Computed values

Within DFT-PBEsol, FeCr2O4 (Fd-3m) (-2% uniaxial strain along [110]) is found to have a volume of 10.0 Å³/atom. Measurements on unstrained FeCr2O4 (Fd-3m) find a volume of 10.50 Å³/atom (diffraction).
Within DFT-PBEsol, CrMoN2 (P3m1) is found to have a lattice constant a of 2.760 Å, a lattice constant c of 10.76 Å, a density of 8.229 g/cm³, a mean distance to the nearest neighbour of 2.066 Å, a shortest distance from Mo to its first shell of neighbours of 2.110 Å and a longest distance from Mo to its first shell of neighbours of 2.188 Å.
ordered Hg0.5Zn0.5Te (P-4m2) (-2.25% uniaxial strain along [110], other dimensions held) was studied in Stillinger-Weber (force field), where its lowest optical phonon at the zone centre (negative if imaginary) equals 64.37 cm⁻¹.
ZrGeO4 (Cmmm) was studied in MACE-MPA-0 (machine-learned potential), where its shear modulus (Hill average) equals 96.34 GPa, its Young's modulus (Hill average) equals 248.4 GPa, its Poisson's ratio (Hill average) equals 0.289, its longitudinal speed of sound in a polycrystal equals 7.707 km/s, its transverse speed of sound in a polycrystal equals 4.198 km/s and its elastic Debye temperature equals 617.0 K.
Within DFT-PBE, 6H-ZnS (-1.5% uniaxial strain along [0001]) is found to have a volume of 20.0 Å³/atom. Measurements on unstrained ZnS (4-layer polytype, P63mc) find a volume of 19.81 Å³/atom (diffraction).
Within DFT-PBEsol, Lu2ScAlO6 (P4/mmm) is found to have an electron effective mass of 0.47 m_e.
Within DFT-PBEsol, ScAlAs2 (P4/mmm) is found to have a volume of 19.3 Å³/atom.
Within SevenNet-l3i5 (machine-learned potential), BaSrZrHfO6 (F-43m) is found to have a formation energy of -3.29 eV/atom.
Within DFT-PBE, GeSi2N4 (P2_1/m) (+0.5% uniaxial strain along [001]) is found to have an electron effective mass of 0.42 m_e.
MgCrZn4 (P63mc) was studied in DFT-PBE, where its volume equals 15.6 Å³/atom.
SnGeSi (Pmm2) (+0.75% uniaxial strain along [001]) was studied in RPBE, where its density of states within about 0.4 eV of the Fermi level equals 0.093 states/eV per atom.
Within DFT-PBE, Y2HfTiO7 (Cm) (-1% biaxial strain in the (010) plane) is found to have a lattice constant a of 6.753 Å, a lattice constant b of 9.647 Å, a lattice constant c of 5.393 Å, a density of 4.965 g/cm³, a mean distance to the nearest neighbour of 1.954 Å and a shortest distance from Ti to its first shell of neighbours of 1.795 Å.
MgGe2HfO5 (P3m1) (at 0.5 GPa) was studied in optB86b-vdW, where its calculated band gap equals 0.85 eV.
Within PET-OMAD-S (machine-learned potential), SnTiO3 (Amm2) is found to have a volume of 12.4 Å³/atom.
Within DFT-r2SCAN, BaCaHfZrO6 (I-4) is found to have a calculated smallest direct gap of 4.433 eV.
Ga2InN3 (P-3m1) was studied in PET-MAD-S 1.6 (machine-learned potential), where its bulk modulus equals 224 GPa.
Within PET-MAD-S 1.6+D3(BJ) (machine-learned potential), ScInN2 (Pna21) is found to have a bulk modulus of 134 GPa.
TaRuCoAl (P4mm) (+1.5% biaxial strain in the (001) plane) was studied in PET-OMAD-S (machine-learned potential), where its lowest optical phonon at the zone centre (negative if imaginary) equals 139.2 cm⁻¹.
Y2MgP2Br2 (R3m) was studied in DFT-PBE, where its electron effective mass equals 0.38 m_e.
Within DFT-r2SCAN, Mo4SeTe7 (P3m1) (+1.5% biaxial strain in the (0001) plane) is found to have a calculated smallest direct gap of 0.536 eV.
Bi2YLuO6 (P3m1) was studied in SevenNet-l3i5 (machine-learned potential), where its elastic constant C44 equals 52.93 GPa.
ordered Zn3Sn0.5Ge0.5 (Pmm2) was studied in PET-OMAD-S (machine-learned potential), where its formation energy equals 0.13 eV/atom.
Within EAM (force field), Mo6CoAg (Pm-3) (+1.6% biaxial strain in the (001) plane) is found to have a volume of 16.4 Å³/atom.
ordered W0.25Mo0.75S2 (Imm2) (+2% biaxial strain in the (010) plane) was studied in GFN1-xTB (tight binding), where its electron effective mass equals 0.75 m_e.
Within DFT-PBEsol, SnGe4Si7 (Cm) (remark: without LO-TO splitting) is found to have a highest zone-center phonon of 479 cm-1.
Within DFT-PBE, hcp Pd (P63/mmc) is found to have a density of states within about 0.2 eV of the Fermi level of 2.414 states/eV per atom and a mean Fermi velocity of 2.364 10⁵ m/s.
Ga2AlBN4 (Pm) (-3% biaxial strain in the (001) plane) was studied in DFT-PBE, where its calculated smallest direct gap equals 2.109 eV.
Within PBE+D3(BJ), Mg2ZnCl6 (C2/m) (-1% biaxial strain in the (100) plane) is found to have a volume of 21.5 Å³/atom.
Within PBE+U, K2VF5 (C2/m) is found to have a calculated gap between filled and empty bands at the mesh's k-points, which can be wider than the band gap (0 if under 0.1 eV) of 2.64 eV.
Within DFT-PBEsol, cubic SrTiO3 (Pm-3m) (+2.4% uniaxial strain along [111]) is found to have a volume of 11.9 Å³/atom. In experiments on unstrained SrTiO3 (Pm-3m), the volume is 11.91 Å³/atom (diffraction).
Within PET-OMat-S (machine-learned potential), B6PSb5 (P3m1) is found to have an elastic constant C44 of 78.36 GPa, a Poisson's ratio (Hill average) of 0.182, a Vickers hardness (empirical estimate) of 12.80 GPa, a longitudinal speed of sound in a polycrystal of 6.207 km/s, a transverse speed of sound in a polycrystal of 3.871 km/s and an elastic Debye temperature of 491.6 K.
Within DFT-PBEsol, ordered Mg0.5Zn0.5O (P3m1) (-3.6% biaxial strain in the (0001) plane) is found to have a strain normal to the (0001) plane of 2.695 %.